Simulation summary

formula	space group	system	experimental value	functional	remark	result
HfNi2Si2	I4/mmm	+1% biaxial strain in the (100) plane	-	RPBE	-	density of states within about 0.2 eV of the Fermi level 0.538 states/eV per atom
AgReO4	I41/a	+3.6% biaxial strain in the (100) plane	unstrained AgReO4 (I41/a): volume = 14.18 Å³/atom (297 K, diffraction)	PET-OMAD-S (machine-learned potential)	-	volume 14.0 Å³ per atom
WMoN2	Pmma	-	-	LAK	-	density of states within about 0.2 eV of the Fermi level 0.405 states/eV per atom
PtAgCu2	C2/m	-	-	EAM (force field)	without LO-TO splitting	top optical phonon 240 cm⁻¹
Rb2Te	P63/mmc	-	Rb2Te (phase not stated): band gap = 3.3 eV	HSE06@PBE	-	calculated band gap 2.50 eV
wurtzite SiGe	P63mc	+3% biaxial strain in the (0001) plane	-	PBEsol	-	energy relative to the unstrained cell 22.09 meV/atom; mean in-plane stress, positive in tension 5.277 GPa
SnMg<sub>2</sub>SiAs<sub>4</sub>	I-4	under biaxial strain of -3% in the (110) plane, other dimensions fixed	-	HSE06	doubtful: it includes the strain energy of another functional's geometry	energy relative to the unstrained cell 19.87 meV/atom
AlGa<sub>2</sub>In<sub>3</sub>Sb<sub>6</sub>	Cm	-1.5% equibiaxial strain in (001)	-	MACE-MPA-0+D3(BJ) (machine-learned potential)	-	volume 31.0 Å³ per atom